{"compound": "Ga₂Tl₇Cl₁₁", "space_group": "P1, triclinic", "method": "PBE", "mean atomic volume [A^3/atom]": 37.6}
{"compound": "ordered K₀.₅Li₁.₅ZrBr₆", "space_group": "C2, monoclinic", "method": "r2SCAN", "mean atomic volume [A^3/atom]": 31.7}
{"compound": "K₆AsI₃", "space_group": "P-31c, trigonal", "method": "PBE", "mean atomic volume [A^3/atom]": 52.4}
{"compound": "alpha-AlCaF₅", "method": "r2SCAN", "mean atomic volume [A^3/atom]": 13.1, "observed": "volume = 13.09 Å³/atom (diffraction)"}
{"compound": "MnYCsTe₃", "space_group": "Cmcm, orthorhombic", "method": "r2SCAN+rVV10", "mean atomic volume [A^3/atom]": 36.1}
{"compound": "Fe₅K₃O₁₀", "space_group": "Cm, monoclinic", "method": "r2SCAN+U", "mean atomic volume [A^3/atom]": 13.4}
{"compound": "CdLiI₃", "space_group": "R3m, rhombohedral", "method": "r2SCAN+rVV10", "mean atomic volume [A^3/atom]": 34.2}
{"compound": "Na₄P₂S₇", "space_group": "C2, monoclinic", "method": "r2SCAN+rVV10", "mean atomic volume [A^3/atom]": 24.8}
{"compound": "LaB2O4Cl", "space_group": "C2", "method": "r2SCAN", "mean atomic volume [A^3/atom]": 13.6, "observed": "LaB2O4Cl (P-1): volume = 13.53 Å³/atom (diffraction)"}
{"compound": "NiLi₂O₂", "space_group": "P-3m1, trigonal", "method": "r2SCAN", "mean atomic volume [A^3/atom]": 8.3, "observed": "NiLi2O2 (Immm): volume = 9.39 Å³/atom (diffraction)"}
{"compound": "Fe₁₁NaO₁₆", "space_group": "P2/m, monoclinic", "method": "r2SCAN+U", "mean atomic volume [A^3/atom]": 10.7}
{"compound": "U₂Ni₆O₁₁", "space_group": "P4/mmm, tetragonal", "method": "r2SCAN+U", "mean atomic volume [A^3/atom]": 12.3}
{"compound": "(C6H8O4)(Br2)", "space_group": "P-1", "method": "r2SCAN+D4", "mean atomic volume [A^3/atom]": 12.6}
{"compound": "TiW2MoC4", "space_group": "P63/mmc", "method": "r2SCAN", "mean atomic volume [A^3/atom]": 10.2}
{"compound": "Cr₂MgKF₉", "space_group": "P3m1, trigonal", "method": "r2SCAN+U", "mean atomic volume [A^3/atom]": 13.5}
{"compound": "PdNi₂Mn₃As₃", "space_group": "Imm2, orthorhombic", "method": "r2SCAN", "mean atomic volume [A^3/atom]": 15.7}
{"compound": "TlW2O6", "space_group": "Ima2", "system": "no spin", "method": "r2SCAN", "mean atomic volume [A^3/atom]": 15.2}
{"compound": "K2AgSb", "space_group": "Cmcm", "method": "r2SCAN", "mean atomic volume [A^3/atom]": 34.2, "observed": "K2AgSb (C2221): volume = 33.97 Å³/atom (diffraction)"}
{"compound": "Tl₄CsF₅", "space_group": "I4/m, tetragonal", "method": "PBE", "mean atomic volume [A^3/atom]": 24.9}
{"compound": "CrScB₃", "space_group": "Cmcm, orthorhombic", "system": "no spin", "method": "r2SCAN", "mean atomic volume [A^3/atom]": 9.2}
{"compound": "ScNi2Al3", "space_group": "P6/mmm", "method": "r2SCAN", "mean atomic volume [A^3/atom]": 14.8}
{"compound": "B₅PSe₂S₂", "space_group": "P3m1, trigonal", "method": "r2SCAN+rVV10", "mean atomic volume [A^3/atom]": 14.3}
{"compound": "TlF₃", "space_group": "R-3c, rhombohedral", "method": "r2SCAN", "mean atomic volume [A^3/atom]": 15.7, "observed": "TlF3 (Pnma): volume = 12.40 Å³/atom (diffraction)"}
{"compound": "Ir₃Hf", "space_group": "P6₃/mmc, hexagonal", "method": "r2SCAN", "mean atomic volume [A^3/atom]": 15.3, "observed": "Ir3Hf (Pm-3m): volume = 15.23 Å³/atom (diffraction)"}